First-principles data

Formula & Symmetry & Case & measured & Functional & Remark & Result \\
\hline
TaNbS$_{5}$ & P4/nmm & - & - & MACE-MPA-0 (machine-learned potential) & doubtful: it relaxed to a cell whose proportions differ from the given one's by over 8% & elastic stiffness coefficient c$_{44}$ 12.24 GPa; Hill-averaged Poisson ratio 0.323; longitudinal acoustic velocity (polycrystalline average) 3.824 km s⁻¹; v$_{t}$ (polycrystal) 1.957 km s⁻¹; Debye temperature from elastic wave velocities 216.5 K \\
HfTiVN4 & Cmc21 & - & - & GGA-PBEsol & - & volume per atom 9.8 Å³ per atom \\
HfRuCl6 & P-31m & - & - & r²SCAN+rVV10 & - & Hill-averaged shear modulus G$_{H}$ 10.39 GPa; E$_{Hill}$ 26.33 GPa; elastic stiffness coefficient c$_{11}$ 27.92 GPa; elastic stiffness coefficient c$_{12}$ 6.98 GPa; elastic stiffness coefficient c$_{13}$ 7.82 GPa \\
C$_{2}$H$_{8}$ClN$_{5}$O & P$\bar{1}$ & uniaxially strained by -1.5% along [001] & unstrained C2H8ClN5O (P-1): volume 9.67 Å³/atom (120 K, diffraction) & HSE06+D3(BJ) & - & volume per atom 9.7 Å³ per atom \\
Pd3In4 & C2/m & - & - & r2SCAN meta-GGA & - & volume per atom 20.7 Å³ per atom \\
C4H12I4N2 & P-1 & - & - & GGA-PBEsol & - & calculated lowest direct band-gap energy E$_{dir}$ 1.932 eV \\
Pb$_{3}$MgSe$_{4}$ & I4/mmm & - & - & GW (G₀W₀@r²SCAN) & - & strong-absorption edge at α = 10 × 10⁴ cm⁻¹ 2.137 eV; reflectance R at λ = 589 nm 41.73 %; n at 589 nm 4.610; k at 589 nm 0.414; n at 193 nm 1.186; k at 193 nm 1.652 \\
Fr$_{2}$NaLiSe$_{2}$ & P$\bar{4}$m2 & using the Fr$_{2}$NaLiTe$_{2}$ cell parameters & - & HSE06 hybrid DFT & - & calculated lowest direct band-gap energy E$_{dir}$ 2.223 eV \\
C$_{3}$H$_{5}$P$_{3}$O$_{8}$ & Cmc2$_{1}$ & - & - & rVV10 & - & harmonic average of the effective mass of holes over crystal directions 2.600 m₀ \\
FeRh$_{2}$In$_{3}$ & P4/mmm & - & - & SCAN & not the ground state & net magnetization 0.37 μ_B/atom \\
Na$_{2}$ZnCdAs$_{2}$ & P$\bar{4}$m2 & - & - & M11-L & - & calculated energy gap 0.84 eV \\
HfAgZn$_{2}$ & Fm$\bar{3}$m & using the LaAgZn$_{2}$ cell parameters & - & HSE06 hybrid DFT & - & calculated energy gap 0.00 eV \\